When GaVC2 in P3m1 is calculated with PET-OMat-S (machine-learned potential), the volume is 12.2 Å^3/atom.

We ran WC on BaSnTi2O6 in No. 38 and found that its volume is 12.8 Å^3/atom.

We ran GGA-PBEsol on AgCuAl in No. 44 and found that its volume is 14.1 Å^3/atom.

When SrAl4 in No. 139 ((110) plane strained biaxially by -1.5%) is calculated with PW91, the volume is 22.1 Å^3/atom.

When CdHgZn2Te4 in No. 82 (uniaxial strain ε = +0.75% along [110]) is calculated with PET-OMat-S (machine-learned potential), the volume is 33.0 Å^3/atom.

When ordered Ta0.5Nb0.5Al3 in No. 12 (at 2 GPa) is calculated with LDA, the volume is 15.0 Å^3/atom.

Measurements on BaFCl (P4/nmm) at ambient pressure find a volume of 23.25 Å³/atom (diffraction). We ran PET-OMAD-S+D3(BJ) (machine-learned potential) on matlockite-type BaFCl in P4/nmm (at 3 GPa) and found that its volume is 20.8 Å^3/atom.

We ran rSCAN on CaZn5 in No. 191 and found that its volume is 16.9 Å^3/atom.